formula	space group	theory	result	measured
YCu6In6	Immm	RPBE	adsorption energy of HCOO by RPBE -1.97 eV	-
MnP-type PtGe	#62	r²SCAN, from the elastic constants	longitudinal sound speed of a polycrystal 4.25 km/s; shear sound speed of a polycrystal 2.15 km/s; Debye temperature from the elastic constants 282 K	Debye temperature = 274 K (orthorhombic MnP-type, ceramic, calorimetric, low-temperature specific heat fit below 6 K)